Calculated properties

With TPSSh, we obtain for Bi₂Au₃KRb₂ in R3̄m, #166 (applied [0001]–[112̄0] shear of +3%) a calculated direct band gap of 1.571 eV. As measured, CuCNS (rhombohedral beta-CuCNS, R3m) has a smallest direct gap of 3.84 eV (film, UV-vis absorption). With HSEsol, we obtain for β-CuCNS in R3m (-2% biaxial strain in the (10-10) plane) a calculated direct band gap of 3.291 eV.